Computed values

half-Heusler ErNiSb [F-43m]
functional: PBEsol+U+SOC
max. atomic spin moment m<sub>s</sub>: 2.848 Bohr magnetons
magnitude of the largest atomic orbital magnetic moment: 3.203 Bohr magnetons

MnPdSeS<sub>3</sub> [Cm], +1.6% strain along [010], no Poisson relaxation
functional: HSE
max. atomic spin moment m<sub>s</sub>: 3.588 Bohr magnetons

Ca<sub>2</sub>VO<sub>3</sub> [Immm]
functional: r²SCAN
max. atomic spin moment m<sub>s</sub>: 2.519 Bohr magnetons

caesium hexafluoroosmate(V) [R-3m], -0.5% uniaxial strain parallel to [1-100]
functional: OFR2
max. atomic spin moment m<sub>s</sub>: 2.154 Bohr magnetons

CaV<sub>2</sub>O<sub>4</sub> [Fd-3m]
functional: r²SCAN
max. atomic spin moment m<sub>s</sub>: 1.861 Bohr magnetons
measured: CaV2O4 (monoclinic distorted CaFe2O4-type, P21/c): ordered moment 0.97 μB (single crystal, for V, 6 K, single-crystal neutron diffraction)

Sr<sub>2</sub>UCu<sub>2</sub>S<sub>5</sub> [C2/m], under +1.5% shear between [001] and [010]
functional: GGA-PBEsol
max. atomic spin moment m<sub>s</sub>: 1.948 Bohr magnetons
total energy per atom referenced to zero strain: 0.459 meV/atom
σ<sub>shear</sub>: 0.472 GPa

MgV<sub>2</sub>O<sub>4</sub> [I4<sub>1</sub>/amd]
functional: SCAN
max. atomic spin moment m<sub>s</sub>: 1.756 Bohr magnetons
measured: ordered moment 0.7 μB (for V, neutron diffraction)

LaSm<sub>3</sub>N<sub>4</sub> [Pm-3m], -1.2% uniaxial strain parallel to [110]
functional: HSE
max. atomic spin moment m<sub>s</sub>: 4.968 Bohr magnetons

beta-chromium orthophosphate, ferromagnetically ordered
functional: mBJ
max. atomic spin moment m<sub>s</sub>: 2.755 Bohr magnetons
measured: CrPO4 (Cmcm): ordered moment 2.55 μB (for Cr, 5 K, powder neutron diffraction)

ilmenite nickel titanium trioxide [R-3], -2% uniaxial strain parallel to [0001]
functional: vdW-DF2
max. atomic spin moment m<sub>s</sub>: 1.528 Bohr magnetons
measured: unstrained NiTiO3 (R-3): ordered moment 2.25 μB (for Ni)

DySH [P-6m2]
functional: HSE
max. atomic spin moment m<sub>s</sub>: 4.935 Bohr magnetons

ZnIrBe2O6 [R-3]
functional: r²SCAN
max. atomic spin moment m<sub>s</sub>: 1.512 Bohr magnetons

Rb<sub>4</sub>IrS<sub>4</sub> [C2/m], in the Cs<sub>4</sub>IrS<sub>4</sub> lattice
functional: TASK
max. atomic spin moment m<sub>s</sub>: 1.614 Bohr magnetons

Sc<sub>3</sub>FeO<sub>6</sub> [Cmc2<sub>1</sub>], ferromagnetically ordered
functional: WC
max. atomic spin moment m<sub>s</sub>: 3.886 Bohr magnetons

AgFeTi<sub>3</sub>O<sub>8</sub> [Cm]
functional: PBE+U
max. atomic spin moment m<sub>s</sub>: 4.260 Bohr magnetons

MnAlSn [P4/nmm], spins 90° spiral
functional: LDA
max. atomic spin moment m<sub>s</sub>: 1.517 Bohr magnetons
ΔE vs. the calculation with initially parallel spins: 63.54 meV per Mn atom